Calculated properties

compound & symmetry & case & experimental value & theory & result \\
\hline
GeO$_{6}$Zr$_{2}$ & Cm & - & - & SevenNet-l3i5 (machine-learned potential) & compression modulus 139 GPa \\
Ti2Se3 & R-3c & - & - & HSE06 hybrid DFT & cell volume per atom 20.9 A^3/atom \\
AuMg$_{2}$N & R$\bar{3}$m & - & - & DFT (PBEsol) & cell volume per atom 14.3 A^3/atom \\
O$_{5}$SSeTl$_{2}$ & P1 & - & - & GW (G₀W₀@HSE06) & computed band gap 5.33 eV \\
WC-type ZrSe & P-6m2 & - & - & GFN1-xTB (tight binding) & maximum phonon frequency at Γ (simulation cell) 161.5 cm-1 \\
InNiScZn & F$\bar{4}$3m & - & - & optPBE-vdW & enthalpy of formation -0.35 eV/atom \\
AlCuRu$_{2}$ & Pmmm & with the lattice vectors of Pt$_{2}$CuAl & - & DFT-LDA & electronic DOS in a window of about ±0.2 eV centered on the Fermi energy 1.377 states/eV per atom; average Fermi velocity 3.048 10⁵ m/s \\
RbLiO6 & C2/m & - & - & r2SCAN meta-GGA & cell volume per atom 14.0 A^3/atom \\
InNY$_{2}$ & C2/m & - & - & DFT (PBEsol) & unit-cell parameter a 6.036 angstrom; lattice parameter b 3.487 angstrom; unit-cell parameter c 8.055 angstrom; crystallographic density D$_{x}$ 6.205 g/cm^3; mean distance to the closest neighbouring atom 2.622 angstrom; mean separation ⟨d⟩ between indium and its 12 closest neighbors 3.378 angstrom \\
AcAgHP & P4/nmm & - & - & SevenNet-0 (machine-learned potential) & elastic stiffness constant C$_{44}$ 43.27 GPa; ν (Hill average) 0.335; longitudinal sound speed in the polycrystalline material 3.833 km s⁻¹; transverse acoustic velocity v$_{T}$ in polycrystalline form 1.911 km s⁻¹; Debye temperature from elastic constants 240.1 K \\
Sr2CdP2 & P3m1 & - & - & r2SCAN meta-GGA & crystallographic density D$_{x}$ 4.010 g/cm^3; mean distance to the closest neighbouring atom 2.835 angstrom; unit-cell parameter a 4.478 angstrom; unit-cell parameter c 8.337 angstrom; average distance from the Sr site to its first coordination shell 3.271 angstrom \\
gamma-AgMgSb & - & - & AgMgSb (I-4c2): volume 22.27 Å³/atom (diffraction) & r2SCAN+SOC & cell volume per atom 23.0 A^3/atom \\